Computed values

crystal, space group, system, method, remark, result, experiment
Nb2TaCN2 (110), "I4mm, #107", 4.4 Å film, MACE-MPA-0 (machine-learned potential), -, γ_surf 1.54 J/m2, -
MgSiO3, R3c, "(11-20) surface, 4.9 Å film", PBE, -, γ_surf 1.02 J/m2, -
Pb2SnTiO6, "P4mm, #99", "Sn_Ti^{×} defect, 40-atom cell, from the pure elements", LDA, doubtful: it includes the strain energy of another functional's geometry, ΔEf 5.25 eV, -
RuNi, -, "(110)-oriented film, about 9 Å thick ({100} on the underlying cubic axes), with Fe for the outermost Ru", revPBE, -, magnetic moment 0.81 μB/atom, -
polar orthorhombic HfO2 (100), "Pca21, #29", 10.4 Å film, PBE, -, ionization potential 7.13 eV, -
Hf2Zr2CN3, R3m, -, PET-OMat-S (machine-learned potential), -, elastic tensor component C44 160.6 GPa; VRH Poisson's ratio 0.245; polycrystalline P-wave velocity 6.497 km s⁻¹; polycrystalline transverse sound velocity 3.773 km s⁻¹; elastic-constant Debye temperature TD 542.3 K, -
ZrTi2N3, "I4/mmm, #139", "Ti_Zr^{×} defect, 30-atom cell, from the pure elements", PBEsol, doubtful: it includes the strain energy of another functional's geometry, ΔEf 0.07 eV, -
WC-type NbN (11-20), "P-6m2, #187", 7.3 Å film, PBEsol, -, ⟨dNN⟩ 2.131 Å; film thickness measured between the outermost atomic centers 5.683 Å; minimum interatomic distance 2.043 Å, -
PdTaNbS6, "Cm, #8", "Ta_i^{×} defect, 27-atom cell", PBE, -, density of states N(E) averaged over approximately EF ± 0.4 eV 0.299 states/eV per atom, -
chalcopyrite AgGaSe2, -, "Mn_Ag defect, 1 in 8", PBE, "doubtful: the moment doesn't fit the electron count, so bands are partly filled on this k-mesh", net μ_spin per cell 4.718 μ_B; largest local magnetic moment (spin contribution) 4.040 μ_B, -
GaP, -, -, MACE-MPA-0 (machine-learned potential), -, K0 80 GPa, bulk modulus = 88.7 GPa
Al2S3, "R-3c, #167", "Cl_S defect, 1 in 18", PBE, -, unit cell dimension a 6.098 Å; c 16.63 Å; average bond length at the dopant site (4 nearest neighbors) 2.640 Å; atomic volume change ΔΩ/Ω0 1.471 %, -